Calculated properties

When Zr3N2 in R-3m, No. 166 (under uniaxial strain of +2.4% in the [1-100] direction) is calculated with PET-MAD-S 1.6 (machine-learned potential), the lowest zone-center optical phonon frequency (negative if imaginary) is 112.7 1/cm.
We ran r2SCAN meta-GGA on Ag2Cu in P6_3/mmc, No. 194 and found that its ρ_calc is 9.976 g/cc, its average nearest-neighbor distance is 2.707 Å, its length of lattice vector a is 2.813 Å, its c-axis lattice parameter is 13.56 Å and its avg. NN distance at the Ag site (12 neighbors) is 2.818 Å.
We ran DFT-LDA on Pt3Cd in Pm-3m (+0.8% biaxial strain in the (001) plane) and found that its volume per atom is 15 Å³/atom.
We ran DFT (PBEsol) on Ni3InSn2 in P6/mmm, No. 191 and found that its lowest zone-center optical phonon frequency (negative if imaginary) is 83.05 1/cm, its basal-plane resistivity due to electron-phonon scattering at room temperature is 18.85 μΩ cm, its phonon contribution to the c-axis resistivity at room temperature is 3.899 μΩ cm, its electron-phonon interaction constant lambda is 0.144 and its electron mean free path at room temperature is 19.62 nm.
When RhCu2Zn3 in P4/mmm, No. 123 is calculated with MACE-MPA-0 (machine-learned potential), the polycrystalline shear modulus in the Voigt-Reuss-Hill approximation is 46.78 GPa, the aggregate Young's modulus Y (VRH) is 125.0 GPa, the elastic modulus C11 is 153.7 GPa, the elastic modulus C12 is 116.6 GPa, the elastic modulus C13 is 112.1 GPa and the elastic modulus C33 is 150.9 GPa.
We ran MS-PBEl on HfPdNiAl in F-43m, No. 216 and found that its density of states within about 0.2 eV of the Fermi energy is 0.632 states/eV per atom and its Fermi velocity averaged over the Fermi surface is 4.373 10⁵ m/s.
We ran PET-OMat-S (machine-learned potential) on La2CuZn in Pmm2 (remark: without LO-TO splitting) and found that its highest-frequency Γ mode without LO–TO splitting is 134 1/cm.
We ran DFT (PBEsol) on Na2CdPb in F-43m, No. 216 and found that its length of lattice vector a is 7.351 Å, its ρ_calc is 6.113 g/cc and its average nearest-neighbor distance is 3.183 Å. In the lab, it shows a = 7.39 Å (diffraction).
We ran r2SCAN meta-GGA on barium metatantalate (BaTa2O6) in P-31m, No. 162 (biaxially strained by -1.5% in the (11-20) plane) and found that its volume per atom is 15 Å³/atom.
When NaCuSe in Cmcm is calculated with DD-PBE0, the computed lowest direct bandgap is 3.274 eV.
When Hf3GeSn2 in P3m1, No. 156 is calculated with r2SCAN meta-GGA, the density of states within about 0.2 eV of the Fermi energy is 0.537 states/eV per atom.
When WPd4 in I4/mmm, No. 139 is calculated with DFT-LDA (remark: doubtful), the density of states within about 0.2 eV of the Fermi energy is 1.002 states/eV per atom.
We ran DFT-LDA on CrIr3 in Pm-3m, No. 221 (biaxially strained by +0.75% in the (110) plane) and found that its net magnetic moment μ is 0.3 μB per atom.
We ran optB88-vdW on LuBiO3 in R-3, No. 148 (external pressure of 4 GPa) and found that its volume per atom is 15 Å³/atom.
When FePdPt2 in P4/mmm (+1.5% uniaxial strain along [110]) is calculated with HSE06 hybrid DFT, the volume per atom is 15 Å³/atom.
When Nb4InC2S in P-6m2 is calculated with SevenNet-l3i5 (machine-learned potential), the formation enthalpy is -0.7 eV per atom.